DFT results

Crystal	Symmetry	System	Theory	Result	experiment
Cs3Y2I9	R-3c	-	r2SCAN	volume 47.5 Å³/atom	Cs3Y2I9 (P63/mmc): volume = 46.51 Å³/atom (diffraction)
SnTeO4F2	P-421m	-	HSEsol	computed least direct gap 3.61 eV; computed band gap with spin-orbit coupling 3.62 eV; density 5.45 g/cm³; energy above competing phases 30 meV/atom	-
ZnIn2(P2S6)2	P2/c	-	r2SCAN+rVV10	computed band gap 1.99 eV	-
Cd3I5	P-3m1	-	DD-RSH-CAM with spin-orbit coupling	computed excess of the least direct gap over the band gap by DD-RSH-CAM 0.25 eV	-
HgSn13Se26	P-1	-	r2SCAN+rVV10	magnetic moment 0.00 μB/atom	-
AgCoP2S6	C2	-	r2SCAN+rVV10	density 3.64 g/cm³; energy above competing phases 35 meV/atom; cohesive energy 3.67 eV/atom	-
PbI2 (lead(II) iodide)	Pnnm	-	HSE06 with spin-orbit coupling where it matters, averaged at 300 K, over all directions	mean hole mass in HSE06 0.82 mₑ	-
KNi2TiO3(AsO4)	R-3	(0001) surface	r2SCAN+U	ionization potential 4.62 eV	-